Computed values

tetragonal InTe, +2.4% axial strain in the [001] direction by HSE06 hybrid DFT -> calculated lowest direct band-gap energy E_dir 0.467 eV, median optical transition energy 3.409 eV; vs experimental value: unstrained InTe (I4/mcm): band gap 0.22 eV (polycrystal, optical absorption)
Cs₂PbBr₄ (space group C2/m) by rev-vdW-DF2 -> calculated lowest direct band-gap energy E_dir 2.941 eV
CaTiP₂O₈ (space group C2/m), ε_biax = +3.6% in the (100) plane, all other strains zero by HSE06 hybrid DFT -> calculated lowest direct band-gap energy E_dir 3.966 eV, median optical transition energy 10.94 eV
AlGaS2Se (space group Cm) by HSE12 -> calculated lowest direct band-gap energy E_dir 2.568 eV
C₈H₁₈N₂Te₄ (space group C2/m) by HSE06+D3(BJ) -> calculated lowest direct band-gap energy E_dir 1.737 eV, harmonic mean of the directional hole effective masses 1.002 m_e
BeCN₂ (space group I4̄2d), ε_biax = +1.5% in the (001) plane by WC -> calculated lowest direct band-gap energy E_dir 4.560 eV
CsNa₂Sb (space group R3̄m) by HSEsol -> calculated lowest direct band-gap energy E_dir 0.875 eV, harmonic mean of the directional hole effective masses 0.302 m_e
BaAl₂Ga₂O₇ (space group P6₃/m), external pressure of 4.5 GPa by r²SCAN+rVV10+SOC -> calculated lowest direct band-gap energy E_dir 4.860 eV